{"formula": "NaBiS2", "sg": "R-3m", "case": "(11-20) surface, 12.0 Å film", "xc": "HSE", "theoretical VBM–CBM gap [eV]": 2.4, "experiment": "NaBiS2 (alloy, Fm-3m): band gap 1.4 eV (nanostructure, optical absorption)"}
{"formula": "trigonal ordered In0.5Al0.375Ga0.125S0.25Se0.75", "sg": "P3m1", "xc": "B3LYP", "theoretical VBM–CBM gap [eV]": 2.1}
{"formula": "ScBC", "case": "(11-20) thin film, roughly 7 Å in thickness, outermost Sc sites occupied by Y", "xc": "GGA-PBEsol", "theoretical VBM–CBM gap [eV]": 0.0}
{"formula": "trigonal TiSTe", "sg": "P3m1", "case": "nanosheet, 3 ML", "xc": "r²SCAN", "theoretical VBM–CBM gap [eV]": 0.0}
{"formula": "(100) orthorhombic PtNi2 surface", "sg": "Immm", "case": "slab thickness = 6.7 Å", "xc": "GGA-PBEsol", "theoretical VBM–CBM gap [eV]": 0.0}
{"formula": "(10-10) trigonal Sn3SeTe2 surface", "sg": "P-3m1", "case": "slab thickness = 11.3 Å", "xc": "HSE", "remark": "doubtful: the step to a band edge, which was taken from another method's bands, may not hold here", "theoretical VBM–CBM gap [eV]": 0.3}
{"formula": "HfO2", "case": "(100) film, about 10 Å thick", "xc": "AM05", "remark": "doubtful", "theoretical VBM–CBM gap [eV]": 3.3}
{"formula": "trigonal Mg2CdZn3O6", "sg": "P31m", "xc": "HSE06+D4", "theoretical VBM–CBM gap [eV]": 2.8}
{"formula": "hexagonal VSSe", "sg": "P6_3mc", "xc": "PBE+D3(BJ)", "theoretical VBM–CBM gap [eV]": 0.0}
{"formula": "K2PdBr4", "sg": "P4/mmm", "xc": "rSCAN", "theoretical VBM–CBM gap [eV]": 1.4, "experiment": "optical gap 1.82 eV (single crystal, 8 K, optical absorption)"}
{"formula": "alpha-cristobalite SiO2", "sg": "P41212", "xc": "GLLB-SC", "theoretical VBM–CBM gap [eV]": 9.8, "experiment": "SiO2 (amorphous, fused silica): band gap 9.0 eV (298 K)"}
{"formula": "(11-20) trigonal ordered ZnS0.5Se0.5 surface", "sg": "P3m1", "case": "slab thickness = 4.0 Å", "xc": "HSE06+D3(BJ)-ATM", "theoretical VBM–CBM gap [eV]": 3.8}
{"formula": "trigonal Sc2Ge2S5", "sg": "P-3m1", "case": "nanosheet, 2 ML", "xc": "HSE", "theoretical VBM–CBM gap [eV]": 1.4}
{"formula": "CuSi2N3", "sg": "Cmc21", "case": "(110) surface, 14.2 Å film", "xc": "HSE", "theoretical VBM–CBM gap [eV]": 3.5}
{"formula": "K2S", "sg": "Fm-3m", "case": "(111) surface, 17.0 Å film", "xc": "TPSS", "theoretical VBM–CBM gap [eV]": 2.3}
{"formula": "CrSe2", "case": "nanosheet", "xc": "r²SCAN", "theoretical VBM–CBM gap [eV]": 0.0}